Computed values

crystal & space group & case & method & remark & result & experimental value \\
\hline
BaCa$_2$I$_6$ & R$\bar{3}$m & same cell size and shape as BaPb$_2$I$_6$ & r2SCAN+rVV10 & - & mean nearest-neighbor separation 3.262 Å; mean Ca-site bond distance (CN = 6) 3.193 Å & - \\
dehydroxylated pyrophyllite (Al$_2$Si$_4$O$_{11}$) & P$\bar{1}$ & (001) biaxial strain, ε$_∥$ = +2.25%, ε$_⊥$ = 0 & r2SCAN+D3(BJ) & - & lowest zone-centre optic mode frequency (negative when imaginary) 93.75 cm^-1 & - \\
PdFeOTe & P4/nmm & -1.5% axial strain in the [110] direction & PBEsol+SOC & - & net magnetic moment μ 0.8 μB/atom & - \\
In4LaY & F-43m & - & DFT-r2SCAN & - & ρ 7.244 g/cm^3; mean nearest-neighbor separation 3.203 Å; lattice parameter a 8.573 Å; mean In-site bond distance (CN = 6) 3.031 Å & - \\
GeO$_2$ & Fm$\bar{3}$m & - & rigid-ion Morse (force field) & - & ΔE relative to Pa$\bar{3}$ 421.8 meV per atom & - \\
L21 ScAg$_2$In & - & - & DFT-r2SCAN & - & lattice parameter a 6.739 Å; ρ 8.150 g/cm^3; mean nearest-neighbor separation 2.918 Å & a = 6.72 Å \\
ordered Ga$_{2.5}$In$_{1.5}$N$_3$As & P3m1 & - & DFT-r2SCAN & without LO-TO splitting & maximum zone-center phonon frequency (no LO-TO splitting) 760 cm^-1 & - \\
La$_2$S$_3$ & C2/m & - & DFT (LDA) & - & computed bandgap energy 2.0 eV & La2S3 (phase not stated): band gap 3.0 eV \\
BaNi$_2$P$_2$ & I4/mmm & at 3 GPa & DFT-r2SCAN & without LO-TO splitting & maximum zone-center phonon frequency (no LO-TO splitting) 347 cm^-1 & - \\
Zr$_2$NbMo$_3$ & R$\bar{3}$m & - & LAK & - & DOS near E$_F$ (about ±0.2 eV) 0.636 states/eV per atom & - \\
TiPt$_2$ & I4/mmm & same cell size and shape as HfPt$_2$ & DFT-PBEsol & - & (ρλ)_ab 11.32 10⁻¹⁶ Ω m²; product of resistivity and electron mean free path along the c direction 17.86 10⁻¹⁶ Ω m² & - \\
CaTiAu$_2$Ge & I$\bar{4}$m2 & - & PET-OMat-S (machine-learned potential) & - & E$_{form}$ -0.5 eV atom⁻¹ & - \\
CaZrCo$_2$ & P4/mmm & - & DFT-PBEsol & - & electron spin polarization in an energy window around E$_F$ 6.93 %; largest on-site spin moment 0.292 μ_B & - \\
NiPtAs2 & P-3m1 & - & DFT-PBEsol & - & Debye temperature (elastic) 253.9 K & - \\
AgLiCdSiS$_4$ & I$\bar{4}$ & - & DFT-r2SCAN & - & static ε$_r$ 8 & - \\
ordered Cd$_{0.2}$Hg$_{0.6}$Zn$_{0.2}$S & R3m & at 2 GPa & r2SCAN50 & - & computed bandgap energy 3.4 eV & - \\
Cs$_2$MoOF$_5$ & I4mm & -3.6% (001) biaxial strain & DFT-HSE06 & - & lattice parameter a 6.352 Å; c-axis length 9.611 Å; ρ 4.049 g/cm^3; mean nearest-neighbor separation 2.175 Å; minimum first-shell distance around Mo 1.690 Å; longest Mo bond length in the first coordination shell 1.690 Å & - \\
Ge3C & P-3m1 & - & DFT (LDA) & - & Debye temperature (elastic) 416.9 K & - \\
LuGaSe$_2$ & R$\bar{3}$m & - & WC & without LO-TO splitting & maximum zone-center phonon frequency (no LO-TO splitting) 175 cm^-1 & - \\
Ca4TaSbN6 & C2 & - & HSEsol+SOC & - & volume 15 A^3/atom & - \\
PtIn2 & Fm-3m & +2.4% biaxial strain in the (111) plane, other dimensions held & DFT-PBEsol & without LO-TO splitting & maximum zone-center phonon frequency (no LO-TO splitting) 126 cm^-1 & - \\
CuPdIn & C2/m & - & SG4 & - & computed bandgap energy 0.0 eV & - \\
Ba2Sc2O5 & P4/mmm & - & DFT-HSE06 & - & E$_{form}$ -3.3 eV atom⁻¹ & - \\
NaLaAuAs & F$\bar{4}$3m & - & PET-OMat-S (machine-learned potential) & - & Hill shear modulus 22.39 GPa; VRH-averaged elastic modulus E 58.86 GPa; C$_{11}$ 98.25 GPa; C$_{12}$ 30.20 GPa; C$_{44}$ 16.82 GPa; Voigt-Reuss-Hill Poisson ratio ν$_{VRH}$ 0.315 & - \\